## TiFe (Pm-3m, #221)
r2SCAN results
lattice constant a: 2.941 Å
measured: a = 2.978 Å (CsCl type, about 50 at% Fe)

## beta-KBiSe2
r²SCAN+D4 results
volume: 30 Å³/atom
measured: volume 30.22 Å³/atom (298 K, diffraction)